Computed values

When Sc4GeTe3 (Pm-3m) is calculated with GAM, the bulk modulus is 57 GPa.
When HfNbMo₂N₄ (#164) (ordered P3̄m1 structure with 33% unlike-atom pairs) is calculated with PET-OMat-S (machine-learned potential), the bulk modulus is 299 GPa.
We ran vdW-DF-C09 on CsKPdSi₂ (#187) and found that its bulk modulus is 22 GPa.
We ran MACE-MPA-0 (machine-learned potential) on Zr₃Ta₅N₈ (#38) and found that its bulk modulus is 311 GPa.
When ScCrC2 (P4/nmm) is calculated with r²SCAN, the bulk modulus is 208 GPa.
When Al₂W₅ (#166) is calculated with PET-MAD-S 1.6 (machine-learned potential), the bulk modulus is 201 GPa.
When HfIr3 (Pm-3m) is calculated with GGA-PBEsol, the bulk modulus is 307 GPa. In experiments on it, the bulk modulus is 279 GPa (powder, high-pressure X-ray diffraction).
When Ni₃Ag₂Cu₂ (#12) is calculated with GGA-PBEsol, the bulk modulus is 172 GPa.
We ran PET-OMat-S (machine-learned potential) on MgZnSi (#194) and found that its bulk modulus is 62 GPa.
When Sc₃Fe₂Cu₆Ni (#166) is calculated with PET-OMat-S (machine-learned potential), the bulk modulus is 116 GPa.
When TaIr2 (Fd-3m) is calculated with r²SCAN, the bulk modulus is 320 GPa.
When LaYSi₂O₇ (#15) (ordered C2 structure with 33% unlike-atom pairs) is calculated with SevenNet-l3i5 (machine-learned potential), the bulk modulus is 127 GPa.
We ran GGA-PBEsol on LaO₂ (#225) (remark: doubtful: the cell is unstable against strain in DFT) and found that its bulk modulus is 125 GPa.
When BaAgTeF (#129) (in the EuAgTeF lattice) is calculated with r²SCAN, the bulk modulus is 81 GPa.
When GdPt3Ge (P4mm) is calculated with PET-OMat-S (machine-learned potential), the bulk modulus is 126 GPa.
When lead telluride (PbTe) (#63) is calculated with GFN1-xTB (tight binding), the bulk modulus is 93 GPa. When PbTe (cubic, Fm-3m) is measured, the bulk modulus is 41 GPa (polycrystal, 293 K).
When MgZrPd₂ (#123) is calculated with HSE03 (remark: doubtful), the bulk modulus is 92 GPa.
When TiAg₂Al (#225) is calculated with SOGGA, the bulk modulus is 134 GPa.
When Mo₂CrTiN₄ (#164) is calculated with GGA-PBEsol, the bulk modulus is 352 GPa.
We ran GGA-PBEsol on K₂CdCl₄ (#12) and found that its bulk modulus is 17 GPa.
We ran r²SCAN on Be₃CdS₄ (#215) (in the Be₃ZnS₄ lattice) and found that its bulk modulus is 115 GPa.
When TiTaAl (#194) is calculated with PET-OMAD-S (machine-learned potential), the bulk modulus is 136 GPa.
We ran r2SCAN+rVV10 on TiPtS2Se2 (P-3m1) (on the lattice of TiSnS2Se2) and found that its bulk modulus is 21 GPa.
When Ta3MoN2 (P3m1) is calculated with r²SCAN, the bulk modulus is 291 GPa.